| Formula | Space group | Case | Theory | Result | observed |
|---|---|---|---|---|---|
| ZrVF6 | Imma, no. 74 | - | r2SCAN+U | heat of formation -3.57 eV/atom | - |
| 2H-CsNiF3 | - | compare: structure | DFT (PBE) | V_atom (PBE) 18.68 Å3/atom; GGA-PBE formation energy E_form -2.171 eV/atom; PBE maximum on-site magnetic moment 1.63 μ_B | volume 17.60 Å³/atom (diffraction) |
| orthorhombic BaI2 | - | - | DFT (PBE) | heat of formation -1.82 eV/atom | formation enthalpy -602 kJ/mol (298 K) |
| rock-salt CdTe | - | - | DFT (PBE) | heat of formation -0.28 eV/atom | CdTe (F-43m): formation enthalpy -24 kcal/mol (300 K) |
| half-Heusler LiZnN | - | - | r2SCAN meta-GGA | mean atomic volume 9.6 Å3/atom | volume 9.67 Å³/atom (diffraction) |
| FeNiSiP | P21/m | - | r2SCAN meta-GGA | mean atomic volume 11.7 Å3/atom | - |
| CeCoAl | Cmcm, no. 63 | - | DFT (PBE) | net spin moment 0.00 μB per atom | - |
| CuAu-ordered CuGaSe2 | - | - | r2SCAN meta-GGA | mean atomic volume 21.8 Å3/atom | CuGaSe2 (I-42d): volume 21.76 Å³/atom (293 K, diffraction) |
| LiAg2F4 | I-4, no. 82 | - | HSE06 hybrid DFT | net spin moment 0.00 μB per atom | - |
| Rb2TlInTe4 | I-42m, no. 121 | - | r2SCAN+rVV10 | mean atomic volume 36.4 Å3/atom | - |
| orthorhombic SrH2 | - | - | HSEsol | mean atomic volume 14.3 Å3/atom | volume 14.93 Å³/atom (293 K, diffraction) |
| NaCuZnTe2 | I-4m2, no. 119 | - | r2SCAN meta-GGA | net spin moment 0.00 μB per atom | - |
| PbCu5O6 | Imma, no. 74 | - | r2SCAN meta-GGA | heat of formation -0.83 eV/atom | - |
| Gd2AgO4 | Cmce, no. 64 | - | r2SCAN meta-GGA | first-stage gravimetric O2 release capacity 2.2 % | - |
| MnPd3H | Pm-3m, no. 221 | - | r2SCAN meta-GGA | heat of formation -0.34 eV/atom | - |
| BaNi4O8 | R-3m | - | r2SCAN+U | calculated minimum direct energy gap 0.48 eV | - |
| CdV2O6 | Cm | - | r2SCAN+rVV10 | heat of formation -2.28 eV/atom | - |
| K4Sb2Br3Cl9 | P1, no. 1 | - | HSEsol | calculated band gap 0.97 eV | - |
| TiVO3 | R3c, no. 161 | transition: Néel | r2SCAN+U fit to orders, Monte Carlo | Néel temperature T_N from a fit to the energies of magnetic orderings 170 K | - |
| Li2Ni3CuSi2 | P-4m2, no. 115 | - | r2SCAN meta-GGA | calculated band gap 0.00 eV | - |
| MnPt2Be | P4/mmm, no. 123 | - | r2SCAN meta-GGA | net spin moment 0.00 μB per atom | - |
| Cs3As2Br3F6 | P321, no. 150 | - | HSE06 hybrid DFT | calculated minimum direct energy gap 4.16 eV | - |
| Sr3AsBr3 | Pm-3m, no. 221 | - | DFT (PBE) | calculated density 3.86 g/cm3; signed distance to the hull of all other phases (positive above) -66 meV/atom; cohesive energy (E_coh) 3.55 eV/atom | - |
| Mn2Ni4AlSb | P4/mmm, no. 123 | - | r2SCAN meta-GGA | net spin moment 1.08 μB per atom | - |